{"compound": "VHfTaC3", "space_group": "P-3m1", "system": "+1.6% uniaxial strain along [0001]", "method": "DFT-PBE", "near-Fermi-level density of states (DOS, window half-width ≈ 0.4 eV) [states/eV per atom]": 0.356, "elastic strain energy [meV/atom]": 3.562, "stress along the uniaxial loading direction (positive for tension) [GPa]": 6.842}
{"compound": "CdHg2Se3", "space_group": "C2, no. 5", "method": "PBE0@PBE", "calculated band gap [eV]": 1.8}
{"compound": "Ti2CSn MAX phase", "system": "(0001) plane strained biaxially by +0.8%", "method": "PET-MAD-S 1.6 (machine-learned potential)", "lowest ω_opt(Γ) (< 0 if imaginary) [cm⁻¹]": 58.75}
{"compound": "WReS4", "system": "two-dimensional (2D) nanosheet", "method": "DFT (LDA)", "vacuum work function [eV]": 4.6}
{"compound": "NbAs", "space_group": "P-6m2, no. 187", "method": "DFT-PBE", "bulk elastic modulus [GPa]": 160, "observed": "NbAs (tetragonal, I41md): bulk modulus 180 GPa (high-pressure XRD)"}
{"compound": "BN", "system": "sheet, -1.5% biaxial strain in its plane", "method": "Tersoff (force field)", "elastic strain energy [meV/atom]": 14.37, "mean normal membrane stress (tension positive) [N/m]": -5.887}
{"compound": "InCu7O4", "space_group": "C2/m, no. 12", "method": "DFT-PBE", "average electron effective mass [m_e]": 0.21}
{"compound": "MgCd2O3", "space_group": "P-3m1, no. 164", "system": "(0001) plane strained biaxially by -2%", "method": "HSE06@PBE", "calculated band gap [eV]": 1.9}
{"compound": "K3W4O12", "space_group": "Im-3m, no. 229", "system": "uniaxial strain ε = -1% along [001]", "method": "PET-MAD-S 1.6 (machine-learned potential)", "elastic strain energy [meV/atom]": 1.527, "stress along the uniaxial loading direction (positive for tension) [GPa]": -3.984}
{"compound": "WCu", "space_group": "R-3m, no. 166", "system": "(0001) plane strained biaxially by -2.25%", "method": "DFT-PBEsol", "lattice strain perpendicular to the (0001) planes [%]": 1.170}
{"compound": "Sr2TlAsI2", "space_group": "P-6m2, no. 187", "system": "under biaxial strain of +2.25% in the (0001) plane, other dimensions fixed", "method": "PET-MAD-S 1.6 (machine-learned potential)", "elastic strain energy [meV/atom]": 6.479, "mean biaxial stress (tension positive) [GPa]": 1.135}
{"compound": "CsAgO", "space_group": "I4/mmm, no. 139", "system": "lattice parameters set to RbAgO values", "method": "DFT-PBE", "calculated direct band gap [eV]": 1.347}